DFT results

r2SCAN meta-GGA predicts that MgHgGe2P4 [I-4] (+2.4% uniaxial strain along [001]) has a calculated E_gap of 1.36 eV.

DFT (PBEsol) gives HfZrSn₂S₈ [C2/m] (+2.4% biaxial strain in the (001) plane, other dimensions held) a calculated E_gap of 0.15 eV.

HISS predicts that Li₁₀SiP₂Se₁₂ [P4₂mc] has a calculated E_gap of 2.88 eV.

TASK gives Zr2TiS4Se2 [P3m1] (+3% uniaxial strain along [11-20], other dimensions held) a calculated E_gap of 0.39 eV.

HISS gives VPt₂Se₅Te [P3m1] a calculated E_gap of 0.00 eV.

DFT (PBEsol) predicts that W3TaB4 [Amm2] has a calculated E_gap of 0.00 eV.

HSE06 hybrid DFT predicts that Pb4SnS5 [R-3m] (+4.5% shear strain between [11-20] and [1-100]) has a calculated E_gap of 0.34 eV. In experiments on unstrained Pb0.8Sn0.2S (alloy, Pnma), the band gap is 1.22 eV (295 K, diffuse reflectance).

r2SCAN0 predicts that rock-salt BaS (+2.4% biaxial strain in the (111) plane, other dimensions held) has a calculated E_gap of 4.01 eV. As measured, unstrained BaS (NaCl type, Fm-3m) has a band gap of 3.81 eV (single crystal, 2 K, indirect, X conduction band to Γ valence band).

PBEsol+DMFT predicts that Ta₂MoS₄Se₂ [P6̄m2] (+3% biaxial strain in the (0001) plane, other dimensions held) has a calculated E_gap of 0.00 eV.

HSE06+D3 gives SbAlCl₆ [C2/m] (+1% biaxial strain in the (010) plane, other dimensions held) a calculated E_gap of 4.58 eV.

HSE06 hybrid DFT predicts that Pd₂CuGa [P4/mmm] (-1.6% biaxial strain in the (001) plane) has a calculated E_gap of 0.00 eV.

HSE06 hybrid DFT gives Pt₄Zr₄CN [C2/m] a calculated E_gap of 0.00 eV.

TPSS predicts that ordered In₀.₅Ga₁.₅O₃ [Cm] has a calculated E_gap of 1.69 eV. Measurements on In0.5Ga1.5O3 (alloy) find a band gap of 4.55 eV (film).

PBEsol+DMFT gives PdPt₂NiGe₂ [P3m1] (-1.5% uniaxial strain along [1-100]) a calculated E_gap of 0.00 eV.

DFT (PBEsol) gives HfGe₂ [Cmcm] a calculated E_gap of 0.00 eV. When it is measured, the band gap is 0 eV (a metal, no gap).

HSE06 hybrid DFT predicts that half-Heusler NbIrGe has a calculated E_gap of 1.29 eV.